First-principles data

- ZrSiO4 [P4/nbm], +4.5% shear strain between [100] and [001]: rSCAN calculated band gap Eg 3.87 eV [experiment: unstrained ZrSiO4 (amorphous): band gap = 6.0 eV]
- MgZn6O7 [Cm]: rigid-ion Morse (force field) minimum optical phonon frequency ω_min at the Γ point (imaginary modes negative) 97.25 cm-1
- HfSnO4 [I41/a]: r2SCAN meta-GGA average volume per atom 11.2 Å³ per atom
- Zr2N2O [P21/m], (001) plane strained biaxially by +1.5%: PBE0@PBE calculated band gap Eg 2.92 eV
- La4Bi2O3 [P-6m2]: GGA-PBE calculated band gap Eg 0.00 eV
- ruthenium tetraboride [Pnnm]: PET-OMat-S (machine-learned potential) average volume per atom 8.2 Å³ per atom
- HfZrSeS3O2, nanosheet, under an in-plane biaxial strain of -1%: GGA-PBE calculated band gap Eg 1.10 eV
- ZrHfSi2 [Pm]: MACE-MPA-0 (machine-learned potential) minimum optical phonon frequency ω_min at the Γ point (imaginary modes negative) 70.26 cm-1
- HfTiN2 [P-3m1]: GGA-PBE average volume per atom 11.1 Å³ per atom
- Al4PSb3 [Cm]: GGA-PBEsol calculated lowest direct band-gap energy E_dir 0.399 eV
- Hf2VO6 [P-3m1]: GGA-PBE (remark: doubtful: it includes the strain energy of another functional's geometry) ΔHf -2.95 eV per atom
- tin antimonide [P6/mmm], P = 6 GPa: r2SCAN meta-GGA average volume per atom 25.8 Å³ per atom [experiment: SnSb (Fm-3m) at ambient pressure: volume = 28.79 Å³/atom (diffraction)]
- Ge2S3Te [P3m1]: optB88-vdW average DOS within approximately ±0.2 eV of the Fermi level 0.400 states/eV per atom
- PtIrSi2 [Pmn21], (001) plane strained biaxially by -2%: GGA-PBEsol first-shell Pt bond distance (max.) 3.001 Å, out-of-plane strain ε⊥ for the (001) orientation 1.827 %
- Sn4Se5S3 [Cm], uniaxial strain ∥ [100]: +0.5%: GGA-PBE (remark: doubtful) hole eff. mass (directional harmonic avg.) 0.642 m_e
- Sc2As2SeS3Te2, nanosheet: RPBE (remark: doubtful) ionization potential 5.92 eV